Computed values

HoCoCd2Ga3 (P-4m2), -1.5% biaxial strain in the (001) plane by DFT (PBE) → net magnetization 0.53 Bohr magnetons per atom
BaNiAl4O8 (Imm2, no. 44) by PBE+U → net magnetization 0.14 Bohr magnetons per atom
Cr5FeSe3Te3 (P3m1, no. 156), -1.5% biaxial (0001) strain at constant perpendicular cell length by r2SCAN meta-GGA → net magnetization 1.63 Bohr magnetons per atom
SrPbRu2O6 (I-42m) by optB88-vdW → net magnetization 0.28 Bohr magnetons per atom
LiFeAlF6 (P321, no. 150) by PBE+U → net magnetization 0.44 Bohr magnetons per atom
tetrataenite (NiFe), applied [110]–[001] shear of +3.6% by r2SCAN meta-GGA → net magnetization 1.75 Bohr magnetons per atom; vs measured: unstrained Fe0.5Ni0.5 (alloy, Fm-3m): saturation moment per atom = 1.65 μB (magnetisation)
VSnS4 (P3m1, no. 156), biaxial ε∥ = -2.25%, (0001) plane by HSE06 hybrid DFT → net magnetization 0.17 Bohr magnetons per atom
AgCrS2 (C2/m, no. 12) by DFT (PBE) → net magnetization 0.00 Bohr magnetons per atom
MgCoGeO4 (Imma, no. 74) by HSE06 hybrid DFT → net magnetization 0.00 Bohr magnetons per atom
Sr2RuSnO6 (I4/m, no. 87) by DFT (PBE) → net magnetization 0.20 Bohr magnetons per atom
Cu2CoO2F (P-3m1, no. 164) by PBE+U → net magnetization 0.33 Bohr magnetons per atom
CsBa2Co2F9 (R3m, no. 160) by r2SCAN meta-GGA → net magnetization 0.00 Bohr magnetons per atom
cubic SrFeO3, with the lattice vectors of BaFeO3 by PW91 → net magnetization 0.72 Bohr magnetons per atom; vs measured: unstrained SrFeO3 (Pm-3m): saturation moment per atom = 0.7 μB (in a saturating field, 4 K, pulsed-field magnetization along [111])
VBO3 (R-3c, no. 167), with the lattice vectors of CrBO3 by DFT (PBE) → net magnetization 0.40 Bohr magnetons per atom; vs measured: unstrained VBO3 (R-3c): net moment = 0.362 μB/atom (from static magnetisation)
FeSe (Cmme, no. 67), uniaxial strain ∥ [010]: -1.5% by r2SCAN+rVV10 → net magnetization 0.00 Bohr magnetons per atom
MnFePd6 (Fm-3m), +3% biaxial strain in the (001) plane by r2SCAN meta-GGA → net magnetization 1.16 Bohr magnetons per atom
SrRuO3 (Pnma), +3% shear strain between [010] and [001] by DFT (PBEsol) → net magnetization 0.38 Bohr magnetons per atom; vs measured: unstrained SrRuO3 (orthorhombic perovskite, Pnma): saturation moment per atom = 0.32 μB (single crystal, magnetization)
SrMoN2 (P4/nmm, no. 129), at a pressure of 20 GPa by TPSS → net magnetization 0.20 Bohr magnetons per atom
CoNi6Cu (P4/mmm, no. 123) by optB88-vdW → net magnetization 0.61 Bohr magnetons per atom
AgCrSeTe (R3m, no. 160) by HSE06 hybrid DFT → net magnetization 0.75 Bohr magnetons per atom
HfCo2 (Fd-3m, no. 227), biaxial ε∥ = -1.5%, (001) plane by DFT (PBEsol) (remark: doubtful) → net magnetization 0.14 Bohr magnetons per atom
CdTiH3F3 (Pmmm, no. 47) by DFT (PBE) → net magnetization 0.05 Bohr magnetons per atom
CoPt2Ni (Cmmm, no. 65), +1.5% biaxial (100) strain at constant perpendicular cell length by DFT (PBE) (remark: not the ground state) → net magnetization 0.00 Bohr magnetons per atom
FeNiO2 (C2/m, no. 12) by revPBE → net magnetization 0.00 Bohr magnetons per atom
Pd3Co3Si2Ge (Pm), +4.5% shear strain between [001] and [010] by optB88-vdW → net magnetization 0.20 Bohr magnetons per atom
La2FeScO6 (R-3, no. 148) by r2SCANh (remark: not the ground state) → net magnetization 0.50 Bohr magnetons per atom
Y2Fe2AlSb (Amm2) by r2SCAN meta-GGA → net magnetization 0.67 Bohr magnetons per atom
MnNi2B2O6 (Pnnm, no. 58) by r2SCAN meta-GGA → net magnetization 0.00 Bohr magnetons per atom
Mn2SbBr (P3m1, no. 156) by TPSS → net magnetization 0.00 Bohr magnetons per atom
Gd4NiGa6Si6 (Im-3m, no. 229) by PBE+U → net magnetization 0.00 Bohr magnetons per atom
Cu2CoSnSe4 (C2, no. 5), biaxial ε∥ = +1%, (001) plane by DFT (PBE) → net magnetization 0.00 Bohr magnetons per atom
FePtPdNi (Pmmm, no. 47), biaxial ε∥ = -0.75%, (010) plane by LAK → net magnetization 1.27 Bohr magnetons per atom